Calculated properties

PBEsol+D3(BJ) predicts that P substituting for Se in Se (Pm-3m) (1 in 32) (remark: doubtful: it includes the strain energy of another functional's geometry) has a substitutional energy of 0.34 eV.
r2SCAN predicts that a neutral yttrium vacancy (next to 3 Ga, 12 Ni and 1 Y) in Y3Ni8Ga (#8) (supercell size: 36 atoms) has a D(E) averaged from about 0.4 eV below to about 0.4 eV above E_F of 0.770 states/eV per atom.
GAM gives the (100) surface of KCuO2 (potassium cuprate(III)) (#63) (film thickness 8.9 Å) (remark: doubtful: it includes the strain energy of another functional's geometry) a surface formation energy of 0.27 J/m².
PBEsol+D3(BJ) predicts that the neutral fluorine self-interstitial in RbAuF6 (#148) (vs. pure elements, 24 atoms/cell) (remark: doubtful: it includes the strain energy of another functional's geometry) has a defect formation energy of 0.84 eV.
PET-OMat-S (machine-learned potential) gives Ti5Co6Cu (Immm) an incompressibility of 163 GPa.
BLYP gives a calcium-for-tin substitution in A15 Ta3Sn (1/8 substitution) a D(E) averaged from about 0.4 eV below to about 0.4 eV above E_F of 0.974 states/eV per atom.
PBEsol predicts that a neutral Bi-on-Pt antisite (site 4 of 4) in Pt9Sn2Bi (P4/mmm) (24-atom cell, from the pure elements) has a defect formation energy of 1.88 eV.
PBEsol gives the (10-10) surface of Zr2Ga (P63/mmc) (12.5 Å film) a surface formation energy of 2.07 J/m².
PET-MAD-S 1.6 (machine-learned potential) gives a neutral sulfur vacancy (site 2 of 5) in Pb7S5SeTe (#8) (vs. pure elements, 42 atoms/cell) a defect formation energy of 2.55 eV.
HSE06 gives LiAg2ScBi2 (C2/m) a computed E_g of 0.00 eV.
MN12-L predicts that hexagonal zirconium monoxide has a D(E) averaged from about 0.4 eV below to about 0.4 eV above E_F of 0.001 states/eV per atom.
PET-OMat-S (machine-learned potential) gives the (110) surface of Mg3PdZn (#12) (film thickness 8.7 Å) a surface formation energy of 0.76 J/m².
r2SCAN predicts that a zirconium-for-titanium substitution (site 2 of 4) in Ti7CuAl6 (#10) (1/14 substitution) has a substitutional energy of 0.13 eV.
PBEsol gives a neutral Se vacancy (site 1 of 2) in Sr5SSe4 (I4/mmm) (30-atom cell) a computed maximum gap around the Fermi energy of 1.357 eV and a computed E_gap (HOMO-LUMO) of 0.000 eV.
r2SCAN gives the (010) surface of Pd4CuSn (#12) (film thickness 17.2 Å) a surface formation energy of 1.54 J/m².
HSEsol gives a chromium-for-iron substitution in ZrFe3B2 (#191) (1/18 substitution) a D(E) averaged from about 0.4 eV below to about 0.4 eV above E_F of 0.383 states/eV per atom, a spin polarization near the Fermi level of 27.41 %, a M_tot per cell of 37.07 μ_B and a maximum local spin moment of 2.674 μ_B.
PBEsol gives Re substituting for W in LuWO4 (P2/c) (1 in 4) (remark: doubtful: differences from other cells or methods may come from unequal k-meshes, smearings or other settings) a maximum local spin moment of 1.242 μ_B.
BEEF-vdW predicts that Hf2GeN (#194) has a D(E) averaged from about 0.2 eV below to about 0.2 eV above E_F of 0.354 states/eV per atom.
PET-OMAD-S (machine-learned potential) predicts that a bismuth-for-tantalum substitution (7-fold site) in Ta3B4 (#71) (1/15 substitution) has a substitutional energy of 7.39 eV.
PET-OMat-S+D3(BJ) (machine-learned potential) gives a silicon-for-tin substitution (8-fold site) in Sr5Sn3 (#69) (1/12 substitution) a substitutional energy of 1.21 eV.
HSE06 predicts that the (0001) surface of MnFe4 (#166) (film thickness 4.0 Å) has a computed E_g of 0.00 eV.
PBEsol gives HfTi5Ni4Zn2 (#139) a V/N of 14.1 Å³ per atom.
HSE06 gives Rb2CaH4 (#139) a V/N of 21.4 Å³ per atom. Experimentally, it has a volume of 21.43 Å³/atom (diffraction).
r2SCAN gives a neutral Al-on-S antisite (site 2 of 3) in Li5AlS4 (P21/m) (40-atom cell) a M_tot per cell of 1 μ_B and a maximum local spin moment of 0.228 μ_B.
r2SCAN predicts that AgTlS2 (#122) has a V/N of 25.7 Å³ per atom.
rMS-RPBEl predicts that a tantalum-for-zinc substitution in ZnTe (zinc telluride) (#216) (1/16 substitution) (remark: doubtful: the moment doesn't fit the electron count, so bands are partly filled on this k-mesh) has a M_tot per cell of 2.75 μ_B and a maximum local spin moment of 1.495 μ_B.
r2SCAN gives P substituting for Sn in antiperovskite Ca3SnO (Pm-3m) (1 in 8) a lattice parameter a of 4.794 Å, a doped-site bond distance d_avg, averaged over the 12 nearest neighbours of 3.375 Å and a volume change per atom of -1.506 %.
r²SCAN+SOC gives the (10-10) surface of Ti3W3Al2 (#155) (film thickness 8.2 Å) a work function of 4.02 eV.
vdW-DF predicts that the (101) surface of Sc3RhCo2 (#123) (film thickness 11.8 Å) (remark: doubtful: it includes the strain energy of another functional's geometry) has a surface formation energy of 2.14 J/m².
HSE06 gives YIn15P16 (#229) a D(E) averaged from about 0.4 eV below to about 0.4 eV above E_F of 0.398 states/eV per atom.
HSE06 gives Li substituting for Si in SiO2 (P6322) (1 in 12) a lattice parameter a of 5.142 Å, a cell length c of 8.700 Å, a doped-site bond distance d_avg, averaged over the 4 nearest neighbours of 1.918 Å and a volume change per atom of 4.218 %.
PBEsol gives In6GaAs7 (#160) a computed E_gap (HOMO-LUMO) of 0.000 eV.